{"formula": "Pb6SeSTe4", "sg": "#12", "xc": "HSE06 hybrid DFT", "volume [Å³/atom]": 32.2}
{"formula": "LaNiGe", "sg": "#109", "xc": "r2SCAN meta-GGA", "volume [Å³/atom]": 21.1}
{"formula": "YNi2GeSb", "sg": "#107", "xc": "r2SCAN meta-GGA", "volume [Å³/atom]": 17.6}
{"formula": "SnBrI3", "sg": "#4", "case": "under 2 GPa", "xc": "HSE06+D3(BJ)", "remark": "doubtful", "volume [Å³/atom]": 35.8}
{"formula": "strontium zinc oxide", "sg": "#63", "xc": "r2SCAN meta-GGA", "volume [Å³/atom]": 13.8, "lab value": "SrZnO2 (Pnma): volume 13.90 Å³/atom (diffraction)"}
{"formula": "Ca2ScN3", "sg": "Immm", "xc": "rSCAN", "volume [Å³/atom]": 13.7}
{"formula": "scheelite-type barium molybdate", "case": "under biaxial strain of +1.5% in the (001) plane", "xc": "DFT (PBEsol)", "volume [Å³/atom]": 16.6, "lab value": "unstrained BaMoO4 (I41/a): volume 16.67 Å³/atom (298 K, diffraction)"}
{"formula": "BaCaAs2", "sg": "#187", "case": "+1% uniaxial strain parallel to [1-100]", "xc": "r2SCAN meta-GGA", "volume [Å³/atom]": 31.7}